- YGaP<sub>2</sub> in P-4m2: DFT (PBE) V/N 26.0 Å³/atom
- ZrSSe, isolated sheet: DFT (r2SCAN) (remark: doubtful) E<sub>vac</sub> − E<sub>CBM</sub> 5.08 eV
- CdSnGe<sub>2</sub>O<sub>7</sub> in C2, ε<sub>biax</sub> = -1.6% in the (001) plane: DFT (PBEsol) m<sub>h</sub>* (harmonic average over directions) 2.391 m_0, strain energy per atom 3.449 meV atom⁻¹, average in-plane stress (σ<sub>xx</sub> + σ<sub>yy</sub>)/2 (tensile > 0) -2.537 GPa
- Mg<sub>5</sub>HgSTe<sub>2</sub>Se<sub>3</sub> in Cm, ε<sub>biax</sub> = +2.4% in the (100) plane: DFT (PBEsol) longest S–neighbour distance in the first coordination sphere 2.545 angstrom, strain component in the direction normal to (100) -2.869 %
- Li<sub>8</sub>S<sub>3</sub>O in Pm-3m, ε<sub>biax</sub> = +2.25% in the (001) plane: PBEsol+D3(BJ) strain energy per atom 4.860 meV atom⁻¹, average in-plane stress (σ<sub>xx</sub> + σ<sub>yy</sub>)/2 (tensile > 0) 2.623 GPa
- Sn<sub>2</sub>GeC in P-4m2: DFT (PBEsol) mean carrier speed at the Fermi energy 3.891 10⁵ m/s
- MnFe<sub>2</sub>Ga in I4/mmm, ε<sub>biax</sub> = +2.25% in the (001) plane: DFT (r2SCAN) electronic DOS in a window of about ±0.4 eV centered on the Fermi energy 0.841 states/eV per atom, degree of spin polarisation around E<sub>F</sub> -34.52 %, largest atomic spin magnetic moment 3.533 μB
- LiNbO3 in Pnma: SevenNet-l3i5 (machine-learned potential) formation energy per atom -2.40 eV per atom [lab value: LiNbO3 (R3c): formation enthalpy -1338 kJ/mol]
- GdNi<sub>5</sub> in P6/mmm, under uniaxial strain of +3% in the [11-20] direction: MACE-MPA-0 (machine-learned potential) V/N 13.9 Å³/atom [lab value: unstrained GdNi5 (P6/mmm): volume 13.79 Å³/atom (diffraction)]
- Cd<sub>2</sub>SbCl in P3m1: PET-OMat-S (machine-learned potential) formation energy per atom -0.39 eV per atom
- La<sub>4</sub>MgOS<sub>6</sub> in P6<sub>3</sub>mc, under uniaxial strain of +1% in the [0001] direction: DFT (r2SCAN) calculated band gap 3.17 eV
- SnSiO<sub>4</sub> in C2, under biaxial strain of +2.4% in the (010) plane, other dimensions fixed: PBE+D3(BJ) m<sub>h</sub>* (harmonic average over directions) 4.481 m_0, average in-plane stress (σ<sub>xx</sub> + σ<sub>yy</sub>)/2 (tensile > 0) 1.491 GPa
- Sn<sub>2</sub>SSe in P4/mmm: SevenNet-l3i5 (machine-learned potential) elastic stiffness constant C<sub>44</sub> 12.44 GPa
- gadolinium orthogallate in R3c: DFT (PBEsol) formation energy per atom -2.76 eV per atom
- SiTiN in Pmn21: DFT (PBEsol) V/N 12.0 Å³/atom
- ZrMoIr2Si2 in Pmc21: CHGNet 0.3.0 (machine-learned potential) V/N 15.3 Å³/atom
- GaAl<sub>3</sub>P<sub>3</sub>As in R3m, under uniaxial strain of +1.2% in the [0001] direction: DFT (LDA) mean transverse strain ε<sub>trans</sub> -0.243 %
- HfAlC<sub>2</sub> in P4/mmm: DFT (PBE) electronic DOS in a window of about ±0.2 eV centered on the Fermi energy 0.606 states/eV per atom, mean carrier speed at the Fermi energy 4.289 10⁵ m/s, G<sub>H</sub> 107.0 GPa, Young's modulus (Voigt–Reuss–Hill average) 272.3 GPa, elastic stiffness constant C<sub>11</sub> 369.3 GPa, elastic stiffness constant C<sub>12</sub> 138.6 GPa
- CsHgSbSe<sub>3</sub> in Cmc2<sub>1</sub>, under biaxial strain of +2% in the (100) plane, other dimensions fixed: PBE0@PBE calculated lowest direct band-gap energy E<sub>dir</sub> 2.475 eV [lab value: unstrained CsHgSbSe3 (Cmcm): band gap 1.6 eV (powder, diffuse reflectance)]
- Li<sub>2</sub>PbNP in P4/mmm: DFT (PBE) lattice parameter along the a axis 4.065 angstrom, length of lattice vector c 4.717 angstrom, crystal density 5.668 g/cm^3, mean distance to the closest neighbouring atom 2.266 angstrom
- Mg5ZnO6 in Cmmm, at 5 GPa: PET-OMat-S (machine-learned potential) V/N 9.4 Å³/atom
- Zn<sub>2</sub>SSe in P3m1: Stillinger-Weber (force field) V/N 21.4 Å³/atom
- GeSb<sub>2</sub>S<sub>4</sub> in R-3m, ε<sub>biax</sub> = -0.5% in the (0001) plane: rVV10 V/N 23.2 Å³/atom
- VSn2PtS8, sheet, -1.6% biaxial strain in its plane: DFT (LDA) work function 5.99 eV